First-principles data

When SrGeTeO6 (P312, trigonal) is calculated with DFT-r2SCAN, the mean atomic volume is 13.5 Å^3/atom. In experiments on SrGeTeO6 (P312), the volume is 13.34 Å³/atom (diffraction).
When the (001) facet of nickel(II) tellurite (NiTeO3) (Pnma, orthorhombic) is calculated with r2SCAN+U+rVV10, the electron affinity (semilocal DFT) is 2.83 eV and the ionisation potential from a semi-local functional is 5.73 eV.
We ran DFT-r2SCAN on interstitial Br in GdYO2 (P63/mmc) (remark: with one O atom pushed out of its site) and found that its V(host + one Br atom) − V(host) is 27.7 Å3.
We ran r2SCAN0 on Ca2BiO2(AsO4) (Cmc21) and found that its theoretical Eg is 5.57 eV.
We ran DFT-r2SCAN on the (114) surface of Pd4GaSi (Pnma) and found that its surface energy per unit area is 1.40 J m⁻².
When orthorhombic SrPbO3 (Pnma) is calculated with DFT-PBEsol, the shear modulus is 53 GPa and the Young's modulus (Y) is 138 GPa.
We ran DFT-r2SCAN on a neutral Ga vacancy in LaRhGa3 (I4mm) (Ga-rich) and found that its defect formation energy is 1.93 eV.
When the (100) surface of BeSnP2 (I-42d) is calculated with r2SCAN+rVV10, the surface energy per unit area is 1.14 J m⁻².